First-principles data

Crystal, Symmetry, Case, Functional, Remark, Result, expt.
Ta₂NbMo₃, R-3m, -, PET-OMAD-S (machine-learned potential), -, elastic stiffness constant C44 52.09 GPa; νH 0.376; longitudinal wave speed cL in a polycrystal 4.901 km s⁻¹; vt (polycrystal) 2.183 km s⁻¹; Debye temperature derived from elastic moduli 285.5 K, -
OsTlOCl₄, C2/m, +1% equibiaxial strain in (100), rVV10, without LO-TO splitting, ω_max(Γ) 673 cm-1, -
ScGe₂, Cmcm, -, LDA, -, heat of formation -0.66 eV/atom, -
LuNaSSe, R-3m, -, r2SCAN, -, heat of formation -1.80 eV/atom, -
LaPtAs, I4₁md, -1.5% equibiaxial strain in (110), OFR2, -, N(E) within ~0.2 eV of EF 0.450 states/eV per atom; ΔE vs. the undeformed cell 6.530 meV/atom; average in-plane stress (tensile positive) -3.093 GPa, -
Hf₂Ta₂Al₃, P6/mmm, -, HSE06, -, elastic stiffness constant C33 222.0 GPa; elastic stiffness constant C44 74.75 GPa; νH 0.239; longitudinal wave speed cL in a polycrystal 5.017 km s⁻¹; vt (polycrystal) 2.939 km s⁻¹; Debye temperature derived from elastic moduli 372.0 K, -
GaAlB₂P₄, Pm, -, MACE-MPA-0 (machine-learned potential), -, minimum optical phonon frequency ω_min at the Γ point (imaginary modes negative) 66.50 cm-1, -
LiSc₂NbO₆, R3, -, RPA@r2SCAN, -, heat of formation -3.25 eV/atom, -
TaRuPtPd, Pmmm, -, PBEsol, -, N(E) within ~0.2 eV of EF 0.645 states/eV per atom; Fermi-surface average of vF 3.537 10⁵ m/s; shear modulus (VRH average) 145.3 GPa; E_VRH 372.4 GPa; νH 0.281; longitudinal wave speed cL in a polycrystal 5.396 km s⁻¹, -
Sr₃MgO, Pm-3m, -, HSE06, doubtful: it includes the strain energy of another functional's geometry, heat of formation -1.04 eV/atom, -
LaRhP, P-6m2, -, TPSS, -, volume 20.5 Å³/atom, -
LaFeF₆, Fm-3m, +0.8% equibiaxial strain in (110), HSE06, -, minimum optical phonon frequency ω_min at the Γ point (imaginary modes negative) 22.83 cm-1, -
Pb₃SeTe₂, Immm, +1% equibiaxial strain in (001), PBEsol, -, volume 32.1 Å³/atom, -
ZrTiSi, I4/mmm, -, PBEsol, -, K0 141 GPa, -
CaTl₂I₄, C2/m, -, TASK, -, theoretical electronic band gap 4.04 eV, -
MgCd₂Te₃, Cmc2₁, -, HSE06, without LO-TO splitting, ω_max(Γ) 247 cm-1, -
Y₃MgPt₄Sb₄, P-43m, -, PET-OMAD-S (machine-learned potential), -, heat of formation -1.07 eV/atom, -
AlBP₂, R3m, pressure: 3 GPa, HSE06, -, theoretical electronic band gap 1.18 eV, -
3R-GaSe, -, +0.8% uniaxial strain parallel to [1-100], rev-vdW-DF2, doubtful: two programs disagree under rev-vdW-DF2, theoretical electronic band gap 0.66 eV, "unstrained GaSe (R3m): band gap 2.01 eV (295 K, photoluminescence peak)"
TiMo₇, Cmmm, -, PET-OMAD-S (machine-learned potential), without LO-TO splitting, ω_max(Γ) 290 cm-1, -
PdSbAs, Pmn21, -, optB88-vdW, -, volume 22.5 Å³/atom, -
Pb₂ZnI₆, P-31m, -, rVV10, -, heat of formation -0.91 eV/atom, -
In5AlAs2Sb4, P3m1, +2% biaxial strain in the (0001) plane, PBEsol, -, minimum optical phonon frequency ω_min at the Γ point (imaginary modes negative) 23.67 cm-1, -
ScInCl4Br2, C2, -, PET-OMAD-S+D3(BJ) (machine-learned potential), -, K0 18 GPa, -
CaTiCu2Ge, I-4m2, on the lattice of CaTiIr2Ge, HISS, -, theoretical electronic band gap 0.00 eV, -
HfFe₅, F-43m, pressure: 5 GPa, PBEsol, -, volume 12.2 Å³/atom, -
AuCoP, F-43m, -, HSE06, -, minimum optical phonon frequency ω_min at the Γ point (imaginary modes negative) 137.4 cm-1, -
BaSr3Sn4O12, P4/mmm, -, G0W0+BSE, -, RI at 589 nm (incl. excitons) 2.000, -
Cs₂ZnF₅, P4/mmm, +2% equibiaxial strain in (001), r2SCAN, -, strain perpendicular to the (001) plane -1.338 %, -
AuCu₄Sb, F-43m, -, HSEsol, -, minimum optical phonon frequency ω_min at the Γ point (imaginary modes negative) 23.96 cm-1, -
PbSi₈C, R3m, -, PBEsol, -, heat of formation 0.37 eV/atom, -
monoclinic InNbO₄, -, -, DD-r2SCANH, -, theoretical electronic band gap 5.55 eV, -